DFT results

Within BLYP, FrZnAs in P63/mmc is found to have a calculated gap between filled and empty levels of 0.000 eV.
Within HSE12, Au8Sn in I4/mmm, No. 139 is found to have a calculated band gap of 0.00 eV.
Within SevenNet-0 (machine-learned potential), L12 VRh3 is found to have a volume of 13.9 Å³/atom. When VRh3 (Pm-3m) is measured, the volume is 13.66 Å³/atom (diffraction).
The (100) surface plane of Cs3ReO4 in I-42m, No. 121 (10.1 Å film) was studied in PBEsol, where its surface energy equals 0.30 J/m2.
A neutral vacant copper site in Pd6AuCu2Sn3 in Pmmm, No. 47 (24-atom cell, from the pure elements) was studied in r2SCAN, where its formation energy equals 0.35 eV.
Within PBEsol, a substitutional zirconium impurity at the lanthanum site in La3HfBi5 in P6_3/mcm, No. 193 (1 in 12) (remark: doubtful) is found to have a density of states within about 0.4 eV of the Fermi level of 0.382 states/eV per atom.
The (010) surface of HfTi2N2 in Immm (8.2 Å film) was studied in r2SCAN+SOC, where its work function equals 3.07 eV.
Within PBEsol, As substituting for S (site 3 of 3) in TiSn3S7Se in R3m (1 in 14) is found to have a substitution energy of 1.44 eV.
Within WC, the (010) surface of Cd3SSe2 in Cc (19.1 Å film) is found to have a calculated smallest direct gap of 0.926 eV.
The (001) surface plane of barium titanium oxide in C2/m, No. 12 (12.1 Å film) was studied in HSE06, where its calculated band gap equals 5.09 eV. As measured, BaTiO3 (P4mm) has a band gap of 3.3 eV (n-type).
The (100) surface plane of Ag2ClBr in Fmm2, No. 42 (11.2 Å film) was studied in HSE06, where its electron affinity equals 3.95 eV.
Within WC, In3GaAs2Sb2 in Amm2, No. 38 is found to have a volume of 29.8 Å³/atom.